Computed values

Within WC, B1 ZnO (001) (d_slab = 6.4 Å) is found to have an electron affinity of 4.41 eV. In the lab, ZnO (wurtzite, P63mc) shows an electron affinity of 4.35 eV.
The (001) surface of rock-salt CaSe (space group Fm-3m) (11.8 Å film) was studied in HSE06@PBE, where its electron affinity equals 2.01 eV. Measurements on CaSe (Fm-3m) find an electron affinity of 2.32 eV (temperature dependence of conductivity and thermionic emission).
Within WC, SnNa4S4 (001) (space group No. 114) (d_slab = 14.0 Å) is found to have an electron affinity of 3.70 eV.
Within PBEsol, a (110) thin film of ZrSiO4 (about 9 Å thick, with sulfur in place of the outermost oxygen) is found to have an electron affinity of 4.39 eV.